DFT results

ordered In$_{0.5}$Al$_{0.5}$BP$_2$ in Pmm2 was studied in PET-MAD-S 1.6 (machine-learned potential), where its V/N equals 16.8 Å³/atom.
ordered Ba$_{0.5}$Sr$_{0.5}$ in P6$_3$/mmc was studied in r2SCAN+SOC, where its V/N equals 60.9 Å³/atom.
WNbS$_2$Se$_2$ in R3m was studied in rVV10, where its V/N equals 20.6 Å³/atom.
Within SevenNet-l3i5 (machine-learned potential), KZnSO$_4$F in C2/c is found to have a V/N of 13.8 Å³/atom.
ordered Mg$_{0.5}$Zn$_{0.5}$Te in P-4m2 (uniaxially strained by +2.4% along [001]) was studied in DFT (PBEsol), where its V/N equals 30.8 Å³/atom.
the W-Cu compound W$_3$Cu in Immm was studied in EAM (force field) (remark: doubtful: it relaxed to a cell whose proportions differ from the given one's by over 8%), where its V/N equals 15.4 Å³/atom.
the gold rhodium fluoride AuRhF$_4$ in Cmmm was studied in vdW-DF3-opt1, where its V/N equals 15.1 Å³/atom.
the Mn-Fe-Ni compound Mn$_3$FeNi$_2$ in P4/mmm (+1.5% biaxial strain parallel to (110)) was studied in SevenNet-l3i5 (machine-learned potential), where its V/N equals 11.7 Å³/atom.
FrLaO2 in P63/mmc was studied in DFT (PBEsol), where its V/N equals 21.2 Å³/atom.
Within EAM (force field), the Ta-Mo compound TaMo$_6$ in R-3m (+1% biaxial strain parallel to (0001)) is found to have a V/N of 16.1 Å³/atom.
Within M06-SX, the lanthanum titanium oxide La$_2$Ti$_2$O$_7$ in C2/m is found to have a V/N of 16.4 Å³/atom. Measurements on La2Ti2O7 (P21) find a volume of 12.65 Å³/atom (diffraction).
ZrTiAs2 in P-3m1 was studied in r2SCAN meta-GGA, where its V/N equals 19.0 Å³/atom.
LiAgZnGeTe4 in I-4 was studied in PBEsol+U, where its V/N equals 29.0 Å³/atom.
Within r2SCAN meta-GGA, Ag$_2$HgGeS$_2$Te$_2$ in Fmm2 is found to have a V/N of 27.7 Å³/atom.
the palladium nickel oxide PdNiO$_2$ in R-3m (-1% biaxial strain parallel to (0001)) was studied in DFT (PBEsol), where its V/N equals 10.3 Å³/atom.
BaCaAu2Zn2 in P-3m1 was studied in HSE06 hybrid DFT, where its V/N equals 25.3 Å³/atom.
Within DFT (PBEsol), ordered Mg$_{0.4}$Zn$_{0.6}$S$_{0.6}$Te$_{0.4}$ in R3m (uniaxially strained by +1% along [1-100]) is found to have a V/N of 24.1 Å³/atom.
ordered Sc$_{0.5}$Al$_{0.5}$N in P4/mmm (at 1.5 GPa) was studied in HSE06 hybrid DFT, where its V/N equals 9.9 Å³/atom.
Within DFT (PBEsol), the Hf-Zr-Cu compound HfZr$_4$Cu in P4/mmm is found to have a V/N of 20.3 Å³/atom.
Within DFT (PBEsol), the Re-Pt compound RePt$_5$ in Cmmm is found to have a V/N of 14.9 Å³/atom.
Within HISS, the Nb-Fe compound Nb$_5$Fe in P4/mmm (-0.8% biaxial strain parallel to (001)) is found to have a V/N of 17.0 Å³/atom.
Within SevenNet-0 (machine-learned potential), Ba$_2$AuO$_2$Cl in R-3m is found to have a V/N of 26.9 Å³/atom.
the tungsten gallium carbide W$_2$GaC in P6$_3$/mmc (at 1.5 GPa) was studied in r2SCAN meta-GGA, where its V/N equals 13.2 Å³/atom.
the Co-Ni-Sn compound CoNiSn$_4$ in P4/mmm was studied in r2SCAN+rVV10, where its V/N equals 19.3 Å³/atom.
the Ti-V-Ru compound TiV$_2$Ru in F-43m (at 3 GPa) was studied in mBEEF, where its V/N equals 13.5 Å³/atom.
ordered Hf$_{0.5}$Zr$_{0.5}$TaSi in I4mm was studied in rVV10, where its V/N equals 18.4 Å³/atom.
Within MACE-MPA-0 (machine-learned potential), orthorhombic KNbO$_3$ (+2.4% biaxial strain parallel to (001)) is found to have a V/N of 14.2 Å³/atom. Measurements on unstrained KNbO3 (Amm2) find a volume of 12.94 Å³/atom (diffraction).
Within r2SCAN meta-GGA, vacancy-ordered double perovskite Rb$_2$ZrCl$_6$ is found to have a V/N of 29.5 Å³/atom. Measurements on Rb2ZrCl6 (Fm-3m) find a volume of 29.29 Å³/atom (diffraction).
Li5InF8 in I-4m2 was studied in HSE06 hybrid DFT, where its V/N equals 9.6 Å³/atom.
Within r2SCAN+SOC, Sr2CdIn3 in Cm is found to have a V/N of 29.5 Å³/atom.
the Pt-Pd compound PtPd$_3$ in I4/mmm was studied in SCAN, where its V/N equals 14.7 Å³/atom.
Within rVV10, ordered SnS$_{1.5}$Te$_{0.5}$ in P3m1 is found to have a V/N of 25.9 Å³/atom.